First-principles data

PBEsol gives a Pb_Na center in Cu₂Na [Fd3̄m] (1 out of 8) (remark: doubtful) an energy of substitution of -0.2 eV.

r²SCAN predicts that orthorhombic LaO₃Sc [Pnma] (remark: doubtful: it includes the strain energy of another functional's geometry) has an E_form of -3.9 eV per atom.

HSE03 predicts that a 2D form of ordered SnS₁.₅Se₀.₅ has a CBM depth below vacuum of 5.1 eV.

PBE+D3(BJ) predicts that SSe₅Sn₂V [Cm] has a calculated VBM–CBM gap of 0.0 eV.

HSE06+D3(BJ) predicts that a (112̄0)-oriented InLiTe₂ surface [P3m1] (d_slab = 9.0 Å) has an ionisation energy of 6.1 eV.

LDA predicts that alpha-Cl₃Ti [R3̄] has a density of electronic states g(E) within roughly 0.4 eV on either side of the Fermi level of 0.677 states/eV per atom, a spin polarization near the Fermi level of 72.54 % and a highest spin moment of any atom of 0.818 μB.

HSE06@PBE gives Bi2Te3 [R-3m] a calculated direct band gap of 0.532 eV. As measured, it has a smallest direct gap of 0.18 eV.

PBE predicts that fcc Co (remark: doubtful) has an average volume per atom of 10 Å^3/atom. Measurements on it find a volume of 11.17 Å³/atom (diffraction).

LDA gives a (112̄0)-oriented MgSSeZn surface [P3m1] (d_slab = 12.1 Å) a CBM depth below vacuum of 4.1 eV.

RPBE gives the (101) surface of CuO [P42/mmc] (10.3 Å film) a vacuum work function of 5.3 eV. When CuO (C2/c) is measured, the work function is 5.34 eV (photoemission).

PBE predicts that an Oᵢ⁰ center in Ru₃Ta [Pm3̄m] (32-atom simulation cell, Ta-rich chemical potentials) (remark: doubtful: it includes the strain energy of another functional's geometry) has an energy of formation of -0.7 eV.

rev-vdW-DF2 gives a sheet of CdTeMoO6 [P-421m] (2 layers) a CBM depth below vacuum of 5.2 eV.

PBE+D3(BJ) gives the (11-20) surface of MgZnO2 [P3m1] (4.9 Å film) an ionisation energy of 5.6 eV.

LDA gives As₃Li₄PZn₄ [P4̄3m] an average volume per atom of 16 Å^3/atom.

revPBE+D3(BJ) predicts that low quartz (O₂Si) has a calculated VBM–CBM gap of 7.0 eV. Experiment gives it a band gap of 9.0 eV (quartz, approximate).

MACE-MPA-0 (machine-learned potential) gives ordered W₀.₆₂₅Mo₀.₃₇₅ [C2/m] a bulk modulus of 346 GPa.

PBE gives rutile O₂Sn [P4₂/mnm] a unit-cell parameter a of 4.820 angstrom and a unit cell dimension c of 3.237 angstrom. Experimentally, it has a = 4.74 Å.

PBEsol predicts that a (001)-oriented red P₂Zn surface (d_slab = 13.8 Å) has a γ_surf of 0.6 J/m2.

r²SCAN gives a Sb_W center in N₂TaW [Pmm2] (12.5% Sb doping) a unit-cell parameter a of 2.914 angstrom, a b lattice parameter of 2.925 angstrom, a unit cell dimension c of 5.059 angstrom, an average nearest-neighbor distance at the 6-coordinate dopant site of 2.379 angstrom and a ΔV_atom/V_atom of 2.471 %.

PBE predicts that a (001) film of MnTe2 (about 8 Å thick, with Ti for the outermost Mn) has a highest spin moment of any atom of 3.086 μB.

PBE+D3(BJ) predicts that Te-I has a mass per unit volume of 6.619 g/cm3, a mean nearest-neighbour distance of 2.918 angstrom, a unit-cell parameter a of 4.308 angstrom, a unit cell dimension c of 5.975 angstrom and an average distance from Te to its 2 nearest neighbors of 2.918 angstrom. In the lab, Te (P3121) shows a density of 6.24 g/cm³ (hexagonal-rhombohedral, 293 K) and a = 4.456, c = 5.927 Å (hexagonal A8, 293 K).

r²SCAN+rVV10 gives a neutral Li interstitial in rock-salt NaCl [Fm-3m] (32-atom cell, Na-rich) (remark: doubtful: it includes the strain energy of another functional's geometry) an energy of formation of 2.2 eV.

HSEsol gives a V_O⁰ center (site 1 of 3) in CaO₄S [Pmn2₁] (calculated in a cell of 24 atoms) a calculated largest spacing between adjacent energy levels near the Fermi level of 6.782 eV and a calculated gap between the highest occupied and lowest unoccupied levels of 6.782 eV.

PW91 gives a Ta_Nb⁰ center in CNbTa [P3m1] (27-atom cell, μi = μi(pure element)) (remark: doubtful: it includes the strain energy of another functional's geometry) an energy of formation of -0.2 eV.

PBE+D3(BJ) predicts that Ca₂N [R3̄m] (remark: doubtful: it includes the strain energy of another functional's geometry) has an E_form of -0.8 eV per atom.

PBE gives a (001)-oriented CoFe surface [Imma] (d_slab = 4.0 Å) a density of electronic states g(E) within roughly 0.2 eV on either side of the Fermi level of 0.743 states/eV per atom, a spin polarization near the Fermi level of -54.81 % and a highest spin moment of any atom of 2.832 μB.

SevenNet-l3i5 (machine-learned potential) gives HgMgSeTe [R3m] an average volume per atom of 32 Å^3/atom.

r²SCAN predicts that a 2D form of CNb₂S₂ has a density of electronic states g(E) within roughly 0.4 eV on either side of the Fermi level of 0.292 states/eV per atom.

PBEsol predicts that a Hf_Nb center (3-fold site) in C₃Nb₄Si MAX phase (4.17% Hf doping) has a density of electronic states g(E) within roughly 0.4 eV on either side of the Fermi level of 0.401 states/eV per atom.

PBE gives a (110)-oriented ClINaRb surface [P4mm] (d_slab = 12.9 Å) an ionisation energy of 5.7 eV.

PBE+D3(BJ) predicts that a 2D form of GaSe [P6̄m2] (2-layer-thick film) has a mean nearest-neighbour distance of 2.468 angstrom, a thickness d from the bottommost to the topmost atom of 12.79 angstrom and an average spacing between adjacent layers of 7.960 angstrom.

HSE06@PBE gives a sheet of 2H-SnS2 [P-3m1] (4 layers) a calculated direct band gap of 2.491 eV. In experiments on bulk SnS2 (P-3m1), the smallest direct gap is 2.88 eV (optical measurement).